{"compound": "tetragonal tantalum phosphide (TaP)", "space_group": "I4_1md", "system": "ε_[110] = -0.8%, uniaxial", "method": "DFT (PBEsol)", "remark": "without LO-TO splitting", "top zone-centre optical mode [1/cm]": 410, "experiment": "unstrained TaP (I41md): highest zone-centre phonon = 411 cm⁻¹ (single crystal, Raman at room temperature)"}
{"compound": "rhombohedral In3Ga2AsSb4", "space_group": "R3m", "method": "SOGGA", "remark": "without LO-TO splitting", "top zone-centre optical mode [1/cm]": 239}
{"compound": "Ta3Nb4", "space_group": "I4/mmm", "method": "r2SCAN meta-GGA", "remark": "without LO-TO splitting", "top zone-centre optical mode [1/cm]": 202}
{"compound": "orthorhombic CdZnS2", "space_group": "Pmn2_1", "system": "cell parameters taken from HgZnS2", "method": "HSE06 hybrid DFT", "remark": "without LO-TO splitting", "top zone-centre optical mode [1/cm]": 315}
{"compound": "orthorhombic AgNCO", "space_group": "Cmcm", "system": "+1.6% biaxial strain in (010), no Poisson relaxation", "method": "HSE06+D3", "remark": "doubtful: it relaxed to a cell whose proportions differ from the given one's by over 8%; without LO-TO splitting", "top zone-centre optical mode [1/cm]": 2282}
{"compound": "NaInS2", "space_group": "R-3m", "method": "DFT (PBEsol)", "remark": "without LO-TO splitting", "top zone-centre optical mode [1/cm]": 284, "experiment": "NaInS2 (rhombohedral layered, R-3m): highest zone-centre phonon = 293 cm⁻¹ (film, 300 K, Raman)"}
{"compound": "trigonal dimolybdenum carbide (Mo2C)", "space_group": "P-3m1", "method": "r2SCAN meta-GGA", "remark": "without LO-TO splitting", "top zone-centre optical mode [1/cm]": 599}
{"compound": "tetragonal Sc2SbSe", "space_group": "P4/mmm", "method": "DFT-LDA", "remark": "without LO-TO splitting", "top zone-centre optical mode [1/cm]": 272}
{"compound": "rhombohedral KAlS2", "space_group": "R-3m", "method": "r2SCAN meta-GGA", "remark": "without LO-TO splitting", "top zone-centre optical mode [1/cm]": 426}
{"compound": "TaPt2", "space_group": "I4/mmm", "method": "WC", "remark": "without LO-TO splitting", "top zone-centre optical mode [1/cm]": 185}
{"compound": "YCuOTe", "space_group": "P4/nmm", "method": "DFT (PBEsol)", "remark": "without LO-TO splitting", "top zone-centre optical mode [1/cm]": 490}
{"compound": "tetragonal In3GaAs4", "space_group": "P-4m2", "system": "(110) biaxial strain, ε = +1.5%", "method": "DFT-LDA", "remark": "without LO-TO splitting", "top zone-centre optical mode [1/cm]": 247}